CuCNS (P63mc); GLLB-SC; calculated minimum direct band gap 4.120 eV; vs observed: CuCNS (rhombohedral beta-CuCNS, R3m): smallest direct gap 3.84 eV (film, UV-vis absorption)
La4Cd4SiGe3 (C2); hybrid DFT (HSE06); enthalpy of formation -0.6 eV atom⁻¹
Sc4IrCoPt2 (R-3m), using the Sc4IrCoNi2 cell parameters; PBEsol+DMFT; calculated energy gap 0.0 eV
Sr3VN3 (Cmcm); N12; cell volume per atom 18 A^3/atom
Y4SiPTeSe (Imma), C2/m order with 50% unlike pairs; DFT (r2SCAN); density 5.065 g/cm³; mean nearest-neighbour (NN) spacing 2.878 Å; unit-cell parameter a 8.291 Å; b-axis lattice constant 8.350 Å; c lattice constant 11.77 Å
YGeNO2 (I212121), on the lattice of YTiNO2; hybrid DFT (HSE06); mean nearest-neighbour (NN) spacing 2.027 Å; average of the 6 shortest interatomic distances from the Ge site 1.982 Å
Au5GaP (P4/mmm); r²SCAN+rVV10; enthalpy of formation 0.1 eV atom⁻¹
Co2Pd2Cu3 (Imm2); PET-OMat-S (machine-learned potential); lowest ω_opt(Γ) (< 0 if imaginary) 65.54 cm-1
Cd4ZnS5 (R3m), +0.8% biaxial strain in the (0001) plane; PET-MAD-S 1.6 (machine-learned potential); cell volume per atom 24 A^3/atom
KFeS3 (R-3m); DFT-PBEsol; density 3.049 g/cm³; mean nearest-neighbour (NN) spacing 2.394 Å; unit-cell parameter a 6.025 Å; c lattice constant 19.87 Å; average of the 2 shortest interatomic distances from the S site 2.204 Å
Li2PbF6 (P-31m); DFT-PBEsol (remark: without LO-TO splitting); highest optical phonon frequency at Γ 494 cm-1
Nb2WReS8 (Amm2); DFT (r2SCAN) (remark: doubtful: it includes the strain energy of another functional's geometry); E − E(Pmm2 order, 0% unlike pairs) -63.49 meV per atom
TeS3O8 (C2); DFT-PBEsol (remark: doubtful); me* 5.18 m₀
BaZrS3 (I4/mcm); DFT (r2SCAN); bulk modulus B0 76 GPa
β-beryllium oxide; hybrid DFT (HSE06); calculated minimum direct band gap 9.222 eV; hole effective mass mh* harmonically averaged over directions 1.120 m₀; median optical transition energy 16.48 eV; vs observed: BeO (P63mc): band gap 10.6 eV
Nb2TiMo (P4/mmm), +1% uniaxial strain along [001], other dimensions held; DFT-PBEsol; DOS near EF (about ±0.2 eV) 1.348 states/eV per atom; mean Fermi velocity ⟨vF⟩ 3.949 10⁵ m/s; E_strain 0.660 meV per atom; uniaxial stress (tension positive) 2.323 GPa
Cd2Ge2PAs3 (C2); SevenNet-l3i5 (machine-learned potential); Hill shear modulus 19.37 GPa; VRH-averaged elastic modulus E 52.02 GPa; νH 0.343; longitudinal sound speed in the polycrystalline material 3.992 km s⁻¹; S-wave velocity of the polycrystalline material 1.950 km s⁻¹; Debye temperature ΘD from the average sound velocity 221.6 K
TaCoIrAl5 (Pmm2); DFT-PBEsol; DOS near EF (about ±0.2 eV) 0.490 states/eV per atom; Hill shear modulus 82.76 GPa; VRH-averaged elastic modulus E 212.0 GPa; νH 0.281; longitudinal sound speed in the polycrystalline material 5.722 km s⁻¹; S-wave velocity of the polycrystalline material 3.159 km s⁻¹
MoPd (R-3m); DFT (r2SCAN); density 11.09 g/cm³; mean nearest-neighbour (NN) spacing 2.751 Å; unit-cell parameter a 2.751 Å; c lattice constant 13.87 Å; shortest Pd nearest-neighbor distance 2.751 Å
InScN2 (P-3m1), P-3m1 order with 25% unlike pairs; revM06; calculated energy gap 3.2 eV
WCo2 (Fd-3m); RPA@PBEsol (remark: doubtful: it includes the strain energy of another functional's geometry); enthalpy of formation 0.1 eV atom⁻¹
Mo2InC (R3m); DFT (r2SCAN); cell volume per atom 15 A^3/atom
Rh5Ni2 (I4/mmm), at p = 6 GPa; PET-OMat-S (machine-learned potential); cell volume per atom 13 A^3/atom
TiMnCo2 (P4/mmm); DFT-PBEsol (remark: without LO-TO splitting); highest optical phonon frequency at Γ 304 cm-1
CdCuO2 (I-42d); r²SCAN-L (remark: doubtful: it includes the strain energy of another functional's geometry); enthalpy of formation -0.8 eV atom⁻¹
GeIrF6 (R-3); DFT (r2SCAN); density 6.132 g/cm³; mean nearest-neighbour (NN) spacing 1.889 Å; unit-cell parameter a 5.060 Å; c lattice constant 13.88 Å; average of the 6 shortest interatomic distances from the Ge site 1.859 Å
C6Br4F8N2O6 (P-1); r²SCAN+D3(BJ); cell volume per atom 16 A^3/atom
In2Ga2NAs3 (P3m1); DFT (LDA); DOS near EF (about ±0.2 eV) 0.147 states/eV per atom
hexagonal mercuric oxide, [11-20] axis strained uniaxially by -1%; HSE06+D3; unit-cell parameter a 3.675 Å; c lattice constant 8.866 Å; density 10.48 g/cm³; mean nearest-neighbour (NN) spacing 2.032 Å; d_min(O–first shell) 2.031 Å; distance from O to its farthest first-shell neighbor 2.032 Å; vs observed: unstrained HgO (trigonal, P3121): a = 3.577, c = 8.681 Å, density 11.14 g/cm³
CaBi2SnO6 (R3); DFT (LDA) (remark: doubtful); hole effective mass mh* harmonically averaged over directions 8.422 m₀
AuIn5 (Cmmm); SCAN+rVV10 (remark: doubtful: it includes the strain energy of another functional's geometry); enthalpy of formation 0.0 eV atom⁻¹
MoAl12 (Im-3); DFT (r2SCAN); DOS near EF (about ±0.4 eV) 0.314 states/eV per atom